First-principles data

Calculations on ordered Ta1.5Nb0.5Re (P4/mmm, tetragonal) with HSE06 yield a volume of 17 Å³/atom.
Calculations on Ba2SrIn3Sn3H3 (R3, rhombohedral) with mBEEF yield a volume of 27 Å³/atom.
With optB88-vdW, we obtain for ordered GaTe0.5Se0.5 (R3m, rhombohedral) a volume of 29 Å³/atom.
Measurements on TiAu2 (I4/mmm) find a volume of 16.74 Å³/atom (diffraction). With OFR2, we obtain for TiAu2 (P4/nmm, tetragonal) a volume of 17 Å³/atom.
With PET-MAD-S 1.6 (machine-learned potential), we obtain for BaClBr (P4/nmm) a volume of 36 Å³/atom.
Calculations on AsGaO2S (P4mm, tetragonal) with r2SCAN+rVV10 yield a volume of 14 Å³/atom.
With rigid-ion Morse (force field), we obtain for BaSr2O3 (Immm, orthorhombic) a volume of 19 Å³/atom.
Calculations on Na2ThBr2I4 (C2/m) with PET-MAD-S 1.6 (machine-learned potential) yield a volume of 44 Å³/atom.
Calculations on CuAuSn (P4_2/mmc, tetragonal) with r2SCAN yield a volume of 19 Å³/atom.
Calculations on MgSbSe2Br (C2/m, monoclinic) with r2SCAN yield a volume of 27 Å³/atom.
With r2SCAN+D3(BJ), we obtain for P2Se (P2_1/m, monoclinic) (under biaxial strain of +1.5% in the (001) plane) a volume of 22 Å³/atom.
With Stillinger-Weber (force field), we obtain for Cd3Zn2Se4Te (Cm, monoclinic) (at p = 4 GPa) a volume of 25 Å³/atom.
Measurements on unstrained MoN (P63mc) find a volume of 10.01 Å³/atom (diffraction). Calculations on MoN (P6_3/mmc, hexagonal) (uniaxial strain ∥ [0001]: -0.5%) with r2SCAN yield a volume of 10 Å³/atom.
Calculations on ordered Ge0.5Si3.5C (R3m, rhombohedral) (at p = 2 GPa) with MACE-MPA-0 (machine-learned potential) yield a volume of 16 Å³/atom.
With PBEsol, we obtain for Ra4As3PH4 (R3m, rhombohedral) a volume of 27 Å³/atom.
With HSE06, we obtain for Ag2Cu2TiTe4 (I-42m, tetragonal) (under biaxial strain of -1.5% in the (001) plane) a volume of 27 Å³/atom.
Calculations on Fe4Sn3 (I4/mmm, tetragonal) with r2SCAN yield a volume of 18 Å³/atom.
Experiment gives TiN (Fm-3m) a volume of 9.49 Å³/atom (diffraction). With r2SCAN, we obtain for TiN (P-62m, hexagonal) a volume of 10 Å³/atom.
In the lab, LiCo2Ge (Fm-3m) shows a volume of 11.41 Å³/atom (diffraction). With HSE06, we obtain for LiCo2Ge (Fm-3m, cubic) a volume of 10 Å³/atom.
Calculations on B1 MgSe (uniaxial strain ∥ [001]: +2.4%) with LDA yield a volume of 20 Å³/atom.
With r2SCAN, we obtain for RbCrSe2 (R3m, rhombohedral) a volume of 27 Å³/atom.
With PBEsol, we obtain for Sc2AlInO6 (P2_1/c, monoclinic) a volume of 11 Å³/atom.
With PBEsol, we obtain for Hf4InGaO2 (P-6m2, hexagonal) a volume of 16 Å³/atom.
With TM, we obtain for A15 Mo3Al (Pm-3n) a volume of 15 Å³/atom.